crystal; symmetry; system; experimental value; method; remark; calculated widest gap near the Fermi level [eV]; calculated gap between filled and empty levels [eV]
Cd3Hg2Te5 (cadmium mercury telluride); Cm; neutral Cd_Hg, 30-atom supercell; -; HSE12; -; 1.174; 1.174
SrAl4O7 (strontium aluminum oxide); C2/c; Hf_Sr, 1 in every 4 substituted; SrAl4O7 (C2/c): optical gap 5.11 eV (powder, doped with 15% Dy3+, combustion synthesis, UV absorption); r2SCAN+D3(BJ)-ATM; doubtful: the moment doesn't fit the electron count, so bands are partly filled on this k-mesh; 3.670; 0.000
ScTlGeBr6; P312; In_Tl, 1 in every 6 substituted; -; hybrid DFT (HSE06); -; 3.468; 3.468
HgZn5Te6 (mercury zinc telluride); R3; Ag_Zn (site 1 of 3), 1 in every 10 substituted; -; DFT (PBEsol); -; 0.654; 0.000
AgInSe2; R-3m; As substituting for In, 1 in 7; undoped AgInSe2 (I-42d): band gap 1.24 eV (single crystal, 80 K, optical absorption edge); hybrid DFT (HSE06); -; 0.798; 0.798
Ba4SeTe3; Cmmm; neutral H_i, 32-atom supercell; -; DFT (r2SCAN); -; 1.391; 0.000
wolframite-type GaTaO4; -; Zr_Ga, 12.5% Zr substitution; undoped GaTaO4 (P2/c): band gap 4.61 eV (powder, diffuse reflectance); hybrid DFT (HSE06); -; 4.945; 0.000
Cd3HgZnS5; P1; Ga substituting for Cd (site 1 of 3), 1 in 9; -; hybrid DFT (HSE06); -; 1.565; 0.000
InGa3Se3S; R3m; -; -; HSE06+D3(BJ); -; 1.688; 1.688
Bi4Si3O12; I-43d; Ag_Si, 1 in every 6 substituted; undoped Bi4Si3O12 (I-43d): optical gap 4.35 eV (single crystal, transmission cut-off wavelength); DFT (r2SCAN); -; 2.887; 0.000
In3P2As; P1; Si_P (site 1 of 3), 1 in every 12 substituted; -; hybrid DFT (HSE06); -; 0.880; 0.000
RuSi4P4; P1; As_P (site 4 of 4), 1 in every 24 substituted; undoped RuSi4P4 (P1): optical gap 1.9 eV (at an unstated temperature, by diffuse reflectance); MS-PBEl; -; 1.743; 1.743